Computed values

DFT (r2SCAN) gives Sc3TlO in No. 221 a density of states within about 0.2 eV of the Fermi level of 0.635 states/eV per atom, a shear modulus (Hill average) of 67.62 GPa, a Young's modulus (Hill average) of 167.7 GPa, an elastic constant C11 of 196.4 GPa, an elastic constant C12 of 63.19 GPa and an elastic constant C44 of 68.31 GPa. SCAN0 predicts that ordered Cd0.75Mg0.25S0.25Se0.75 in No. 156 has a computed band gap of 2.8 eV. DFT-PBEsol gives NbRu3 in No. 194 a bulk modulus of 294 GPa. hybrid DFT (HSE06) gives CrTiF5 in No. 71 (remark: doubtful) a computed band gap of 2.4 eV. DFT (r2SCAN) gives Hf2GaN in R3m (on the lattice of Hf2AlN) a mean distance to the nearest neighbour of 2.406 Å and a mean distance from the Ga site to its 12 nearest neighbours of 3.050 Å. DFT (r2SCAN) gives simple cubic barium bismuthate (at p = 4.5 GPa) a volume of 16 Å³/atom. When BaBiO3 (C2/m) at ambient pressure is measured, the volume is 16.51 Å³/atom (diffraction). DFT (r2SCAN) gives Pd5Al in P4/mmm a volume of 15 Å³/atom. hybrid DFT (HSE06) predicts that Hg2Mg4S3Se3 in No. 156 has a computed band gap of 1.8 eV.